DFT results

With DFT-HSE06, we obtain for Zr4GeSi (space group No. 97) (biaxially strained by -4.5% in the (100) plane) a frequency of the lowest Γ-point optical mode (negative values denote imaginary frequencies) of 136.0 cm⁻¹.

With DFT-PBEsol, we obtain for MgMoO4 (magnesium molybdate) (space group No. 15) a frequency of the lowest Γ-point optical mode (negative values denote imaginary frequencies) of -139.8 cm⁻¹, a relative permittivity ε_r (electronic contribution, averaged over directions) of 4.584 and an orientationally averaged refractive index in the long-wavelength limit of 2.141. Experiment gives MgMoO4 (C2/m) a refractive index of 1.83 (powder, at 589 nm, middle principal value, grain immersion in white light).

Calculations on Cr3Si-type Ti3Pt (shear strain of +4.5% between the [001] and [110] directions) with PET-OMat-S (machine-learned potential) yield a frequency of the lowest Γ-point optical mode (negative values denote imaginary frequencies) of 110.3 cm⁻¹.

With SOGGA, we obtain for PoO2 (polonium dioxide) (space group No. 225) a frequency of the lowest Γ-point optical mode (negative values denote imaginary frequencies) of 140.2 cm⁻¹.

Calculations on Ga3GeCN3 (space group Pm) (at 3 GPa) with DFT-PBEsol yield a frequency of the lowest Γ-point optical mode (negative values denote imaginary frequencies) of 136.5 cm⁻¹, a relative permittivity ε_r (electronic contribution, averaged over directions) of 6.321 and an orientationally averaged refractive index in the long-wavelength limit of 2.514.

With DFT-r2SCAN, we obtain for 2H-YCuO2 a frequency of the lowest Γ-point optical mode (negative values denote imaginary frequencies) of 38.59 cm⁻¹, a relative permittivity ε_r (electronic contribution, averaged over directions) of 4.637, an orientationally averaged refractive index in the long-wavelength limit of 2.153 and an optical birefringence (extraordinary minus ordinary) of -0.156.

With optB88-vdW, we obtain for SnSe2 (tin diselenide) (space group No. 166) a frequency of the lowest Γ-point optical mode (negative values denote imaginary frequencies) of 96.21 cm⁻¹.

Calculations on TiZrS3Se (space group Cm) (on the lattice of HfZrS3Se) with rVV10 yield a frequency of the lowest Γ-point optical mode (negative values denote imaginary frequencies) of -67.85 cm⁻¹.

Calculations on MgGa2SnN4 (space group No. 121) with DFT-HSE06 yield a frequency of the lowest Γ-point optical mode (negative values denote imaginary frequencies) of 181.3 cm⁻¹.

With DFT-PBEsol, we obtain for Tl2VF6 (space group No. 225) (under uniaxial strain of +1.6% in the [111] direction) a frequency of the lowest Γ-point optical mode (negative values denote imaginary frequencies) of 43.47 cm⁻¹.

With r²SCAN+D3(BJ)-ATM, we obtain for Ag2ScF5 (space group No. 71) a frequency of the lowest Γ-point optical mode (negative values denote imaginary frequencies) of 72.89 cm⁻¹, a relative permittivity ε_r (electronic contribution, averaged over directions) of 2.837 and an orientationally averaged refractive index in the long-wavelength limit of 1.684.

With DFT-PBEsol, we obtain for LaIrSi3 (space group I4mm) a frequency of the lowest Γ-point optical mode (negative values denote imaginary frequencies) of 115.7 cm⁻¹.